{"formula": "BaPd3Ga2", "sg": "P6/mmm", "xc": "r²SCAN", "bulk resistivity × MFP, c direction [10⁻¹⁶ Ω m²]": 9.381}
{"formula": "Pb3MgSe4", "sg": "P4/mmm", "xc": "PET-OMat-S (machine-learned potential)", "elastic stiffness constant C44 [GPa]": 13.32, "ν (Hill average)": 0.285, "polycrystalline longitudinal elastic wave velocity vl [km/s]": 3.327, "vt (polycrystal) [km/s]": 1.824, "elastic-constant Debye temperature TD [K]": 199.1}
{"formula": "ReRh2", "sg": "Immm", "xc": "MACE-MPA-0 (machine-learned potential)", "E_f [eV atom⁻¹]": -0.1}
{"formula": "NbW2Mo9", "sg": "Immm", "case": "biaxial ε∥ = -1.5%, (010) plane", "xc": "GGA-PBEsol", "mean atomic volume [A^3/atom]": 15}
{"formula": "NaBeAs", "sg": "P-6m2", "xc": "PET-OMat-S+D3(BJ) (machine-learned potential)", "mean atomic volume [A^3/atom]": 18, "lab value": "NaBeAs (P63/mmc): volume 18.85 Å³/atom (diffraction)"}
{"formula": "RbSnSb", "sg": "R3m", "xc": "DFT-LDA", "E_f [eV atom⁻¹]": -0.4}
{"formula": "PbZnSSe", "sg": "P63mc", "xc": "DFT-LDA", "elastic stiffness constant C13 [GPa]": 24.81, "elastic stiffness constant C33 [GPa]": 77.34, "elastic stiffness constant C44 [GPa]": 11.16, "ν (Hill average)": 0.328}
{"formula": "Rb2HfBr4I2", "sg": "C2/m", "case": "+2.4% [010] uniaxial strain, lateral dimensions fixed", "xc": "N12", "computed direct gap Eg,dir [eV]": 2.744}
{"formula": "Zr2SnPtSe4Te4", "sg": "Cm", "xc": "BEEF-vdW", "E_f [eV atom⁻¹]": -0.7}
{"formula": "Na2LiH2At", "sg": "I4/mmm", "xc": "GGA-PBEsol", "highest zone-center phonon frequency of the computed cell [1/cm]": 878.2, "alloy formation enthalpy from the I4/mmm parent compounds Na3H2At and Li3H2At [meV atom⁻¹]": -4.929}
{"formula": "ZrSi2O6", "sg": "C2/m", "xc": "MACE-MPA-0 (machine-learned potential)", "incompressibility [GPa]": 213}
{"formula": "Li4OBr2", "sg": "I4/mmm", "xc": "PET-MAD-S 1.6 (machine-learned potential)", "lowest zone-centre optic mode frequency (negative when imaginary) [1/cm]": 88.81}
{"formula": "nickel diselenide", "sg": "P-3m1", "case": "under biaxial strain of +2.4% in the (0001) plane, other dimensions fixed", "xc": "vdW-DF-cx", "density of electronic states g(E) within roughly 0.2 eV on either side of the Fermi level [states/eV per atom]": 0.513, "⟨vF⟩ [10⁵ m/s]": 4.698, "energy difference ΔE with respect to the unstrained lattice [meV atom⁻¹]": 13.73, "mean in-plane normal stress in the tension-positive convention [GPa]": 4.684}
{"formula": "Ca2Zn3", "sg": "P-3m1", "xc": "r²SCAN", "electron-phonon resistivity at 300 K [uOhm cm]": 16}
{"formula": "CaNiGeSi2", "sg": "I4mm", "xc": "r²SCAN", "mean atomic volume [A^3/atom]": 17}
{"formula": "B7P4Sb3", "sg": "R3m", "xc": "r²SCAN", "E_f [eV atom⁻¹]": 0.0}
{"formula": "KYS2", "sg": "R-3m", "case": "biaxial ε∥ = +2%, (11-20) plane", "xc": "WC", "mean atomic volume [A^3/atom]": 26, "lab value": "unstrained KYS2 (R-3m): volume 25.54 Å³/atom (293 K, diffraction)"}
{"formula": "W5Ag", "sg": "Cmmm", "case": "biaxial ε∥ = -1%, (001) plane", "xc": "EAM (force field)", "mean atomic volume [A^3/atom]": 16}
{"formula": "ordered Sn0.6Ge0.2Si0.2", "sg": "R3m", "case": "sheared by +3.6% between the [1-100] and [0001] axes", "xc": "GFN1-xTB (tight binding)", "lowest zone-centre optic mode frequency (negative when imaginary) [1/cm]": 20.11}
{"formula": "HfRhIrSn", "sg": "F-43m", "xc": "SevenNet-0 (machine-learned potential)", "lowest zone-centre optic mode frequency (negative when imaginary) [1/cm]": 56.45}
{"formula": "TiTa3Si2", "sg": "Fmm2", "xc": "optB88-vdW", "computed bandgap [eV]": 0.0}
{"formula": "alpha-dilithium oxide", "xc": "HSE", "computed bandgap [eV]": 6.7, "lab value": "band gap 8.0 eV (single crystal)"}
{"formula": "Sr4SbPBr2", "sg": "I-4m2", "case": "P = 2 GPa", "xc": "DD-PBE0", "computed bandgap [eV]": 1.8}
{"formula": "BeZnGe2As4", "sg": "I-4", "xc": "vdW-DF3-opt2", "average electron effective mass [m₀]": 0.20}